1. Co$_2$HfZn [P4/mmm]: r2SCAN meta-GGA ΔH$_f$ -0.17 eV per atom
2. Pt$_5$Ru$_3$ [P4/mmm]: r2SCAN meta-GGA ΔH$_f$ 0.02 eV per atom
3. K$_2$LiS$_6$U$_2$ [C2/m]: r2SCAN+rVV10 ΔH$_f$ -1.67 eV per atom
4. Al$_2$Fr$_2$Sb$_3$ [C2/m]: r2SCAN+rVV10 ΔH$_f$ -0.38 eV per atom
5. AlPt$_3$ [Pm$\bar{3}$m]: r2SCAN meta-GGA ΔH$_f$ -0.72 eV per atom [experiment: AlPt3 (P4/mbm): formation enthalpy -280 kJ/mol (quoted from the de Boer 1988 and Pretorius 1991 compilations)]
6. Pt3AlSi5 [C2/c]: r2SCAN meta-GGA ΔH$_f$ -0.58 eV per atom
7. CePuH$_2$I$_4$ [P$\bar{6}$m2]: r2SCAN+rVV10 ΔH$_f$ -1.32 eV per atom
8. AgLa$_2$Rh [R3m]: r2SCAN meta-GGA ΔH$_f$ -0.50 eV per atom
9. Ge$_3$PtY$_3$ [C2/m]: r2SCAN meta-GGA ΔH$_f$ -1.08 eV per atom
10. CsCuGd$_2$S$_3$Se [Cmcm]: r2SCAN+rVV10 ΔH$_f$ -1.88 eV per atom
11. CoGa$_4$Y [Pmma]: r2SCAN meta-GGA ΔH$_f$ -0.46 eV per atom
12. BaHS$_2$Sc [P4/mmm]: r2SCAN meta-GGA ΔH$_f$ -1.88 eV per atom